Calculated properties

formula  symmetry  case  theory  remark  result  observed
SnSi3  P-4m2  +2.25% uniaxial strain along [110]  GFN1-xTB (tight binding)  without LO-TO splitting  highest zone-center phonon frequency 450 cm-1  -
Sr4Ni9O17  C2  -  PBE+U  -  computed gap between filled and empty bands at the mesh's k-points, which can be wider than the band gap (0 if under 0.1 eV) 0.00 eV  -
La2Y2N3F3  Pm, monoclinic  -  PBE  -  lattice constant a 6.494 Å; lattice constant b 3.733 Å; lattice constant c 7.144 Å; density 5.327 g/cm³; mean distance to the nearest neighbour 2.333 Å; β of the conventional cell 93.31 °  -
Sr2HfSnO6  P4/mmm, tetragonal  at 5 GPa  MACE-MPA-0+D3(BJ) (machine-learned potential)  -  volume 13.4 Å³/atom  -
sodium octafluoroprotactinate (Na3PaF8)  I4/mmm, tetragonal  +2.4% uniaxial strain along [001], other dimensions held  r2SCAN  -  lowest optical phonon at the zone centre (negative if imaginary) 41.89 cm⁻¹; mean electronic relative permittivity 2.170; long-wavelength refractive index (mean over directions) 1.473; birefringence (extraordinary less ordinary index) -0.009  -
B2 PdAl  Pm-3m  at 10 GPa  revPBE  without LO-TO splitting  highest zone-center phonon frequency 255 cm-1  -
GaAlN2  Pmn21  -  MACE-MPA-0+D3(BJ) (machine-learned potential)  -  bulk modulus 182 GPa  -
MoSb2  Pnnm, orthorhombic  +1.6% biaxial strain in the (001) plane, other dimensions held  PBEsol  doubtful  longest distance from Sb to its first shell of neighbours 3.167 Å  -
HfNbS4  -  sheet  LDA  -  work function 5.60 eV  -
Fe3NiB2  Fmm2, orthorhombic  -3% uniaxial strain along [001], other dimensions held  PBEsol  -  mean distance to the nearest neighbour 2.101 Å; shortest distance from Fe to its first shell of neighbours 2.099 Å; longest distance from Fe to its first shell of neighbours 2.646 Å  -
CuSe  -  sheet  PBE  -  work function 5.68 eV  -
GdAgSSe  I41md  -  PBEsol  -  formation energy -1.24 eV/atom  -
fluorite magnesium difluoride  Fm-3m, cubic  -1% uniaxial strain along [110]  PET-OMAD-S (machine-learned potential)  without LO-TO splitting  highest zone-center phonon frequency 395 cm-1  unstrained MgF2 (P42/mnm): highest zone-centre phonon = 515 cm⁻¹ (polarized Raman scattering at room temperature)
ordered CdS0.5Se0.5  P3m1, trigonal  +1.5% biaxial strain in the (11-20) plane  PBEsol  -  lowest optical phonon at the zone centre (negative if imaginary) 38.59 cm⁻¹  -
ScAsSe2Te  -  sheet, on the lattice of ScSbSe2Te  LDA  -  computed band gap 0.95 eV  -
VRuSi  F-43m, cubic  -  PBEsol  -  volume 15.1 Å³/atom  -
Li2RhAl  F-43m, cubic  -  rev-vdW-DF2  -  computed band gap 0.00 eV  -
TlAlH4  I4/mcm, tetragonal  +4.5% biaxial strain in the (001) plane, other dimensions held  PBE  -  mean electron effective mass 0.31 m_e  -
cubic barium difluoride  Fm-3m, cubic  -  HSE06@PBE  -  computed band gap 8.67 eV  band gap = 10.6 eV (probably a direct gap, at 298 K, by two-photon absorption)
PdSeS  P2_1/c, monoclinic  -1% uniaxial strain along [001]  rVV10  -  energy relative to the unstrained cell 0.122 meV/atom; uniaxial stress, positive in tension -0.174 GPa  -
ThCo2Sn2  P4/nmm  spins ferromagnetic  PBEsol  -  formation energy -0.38 eV/atom  -
ordered ZnSe0.8Te0.2  I-4m2, tetragonal  -  PBEsol  -  formation energy -0.60 eV/atom  -
ordered Hg0.5Zn0.5Se  R-3m, rhombohedral  -  PBE  -  volume 21.9 Å³/atom  -
TlMnGeO4  Pnma  -  r2SCAN  -  net magnetic moment 0.67 μB/atom  -
boron nitride (BN)  -  free-standing 2D crystal  PBE  without LO-TO splitting  highest zone-center phonon frequency 1345 cm-1  -
KNa2BN2  I4/mmm, tetragonal  -  r2SCAN  -  density 2.271 g/cm³; mean distance to the nearest neighbour 1.978 Å; lattice constant a 4.202 Å; lattice constant c 10.26 Å; mean distance from the Na site to its 4 nearest neighbours 2.430 Å  a = 4.236, c = 10.301 Å (X-ray powder diffraction)
SnGe2O6  C2  -  TPSS  -  volume 15.7 Å³/atom  -
CdZn3SeTe3  P3m1, trigonal  at 4.5 GPa  PBEsol  -  volume 25.9 Å³/atom  -
SnGe4SeTe4  Cm  +2% biaxial strain in the (010) plane  PET-OMAD-S (machine-learned potential)  -  energy relative to the unstrained cell 4.645 meV/atom; mean in-plane stress, positive in tension 1.360 GPa  -
AlIn2GaS6  R3, rhombohedral  -  PBEsol  -  formation energy -0.68 eV/atom  -
ordered PbSe0.5Te0.5  Pmc2_1, orthorhombic  -  PBEsol  -  volume 31.3 Å³/atom  -
tungsten disulphide (WS2)  -  free-standing 2D crystal  GFN1-xTB (tight binding)  -  mean electron effective mass 0.39 m_e  -